Relaxed structures from a DFT study of γ-InSe (R3m) with Cl on 3.12% of the Se sites (5.3×10²⁰ cm⁻³); bulk layered crystal, periodic array of neutral dopants, site beside 3 In (in its layer's upper half, along z), at the undoped r2SCAN+rVV10 lattice

They can include metastable forms, forms that only their symmetry keeps from distorting, and reference structures, such as a clean host or a free molecule. Many lattices were held, and may come from another functional.

A doped cell (1 Cl, 32 In and 31 Se atoms), relaxed in r2SCAN+rVV10 on the undoped crystal's lattice:
64
Lattice="-8.0384 4.641 8.4174 -8.0384 -4.641 -8.4174 0 -9.2819 8.4174" pbc="T T T"
In -8.037 -4.636 -5.644
Se -8.021 -11.612 -1.306
Se -10.023 -8.132 -1.315
Se -6.032 -8.12 -1.276
Se -12.054 -4.61 -1.317
Se -8.038 -4.64 -1.284
Se -4.022 -4.64 -1.281
Se -10.045 -1.161 -1.278
Se -6.028 -1.159 -1.283
Se -2.014 -1.16 -1.278
Se -14.067 -1.138 -1.304
In -8.04 -6.955 -0.008
In -10.043 -3.482 -0.009
In -6.031 -3.479 -0.012
In -10.043 -10.446 2.75
In -11.925 -6.88 2.678
In -14.077 -3.471 2.749
In -6.035 -10.449 2.776
In -8.044 -6.962 2.785
In -4.033 -6.962 2.783
In -10.056 -3.475 2.784
In -6.038 -3.478 2.778
In -2.021 -3.473 2.783
In -12.068 0.005 2.773
In -8.047 0.003 2.782
In -4.024 0.001 2.782
Se -8.05 -11.598 4.048
Se -10.078 -8.132 4.05
Se -12.087 -4.655 4.048
Se -14.072 -1.167 4.045
Se -6.036 -8.129 4.055
Se -8.048 -4.641 4.052
Se -4.026 -4.641 4.052
Se -10.059 -1.153 4.053
Se -6.035 -1.155 4.051
Se -2.01 -1.153 4.051
Se -12.074 -6.969 7.112
Se -8.059 -6.974 7.098
Se -3.998 -6.974 7.098
Se -10.077 -3.49 7.098
Se -6.028 -3.476 7.084
Se -8.045 0.032 7.095
In -6.028 -5.812 8.305
In -8.053 -2.309 8.297
In -4.005 -2.309 8.307
In -12.058 -9.278 8.4
In -8.034 -9.281 8.406
In -4.024 -9.277 8.406
In -14.067 -5.805 8.404
In -10.061 -5.808 8.373
In -1.994 -5.81 8.373
In -12.059 -2.316 8.408
In -10.053 1.159 8.408
In -6.03 1.179 8.372
In -6.032 -5.957 11.094
In -8.194 -2.233 11.085
In -10.065 -5.804 11.167
Cl -6.041 -3.474 12.186
Se -12.057 -6.957 12.465
Se -8.041 -6.931 12.463
Se -4.026 -6.933 12.465
Se -10.034 -3.489 12.463
Se -8.028 -0.013 12.464
In -8.037 -4.638 16.819
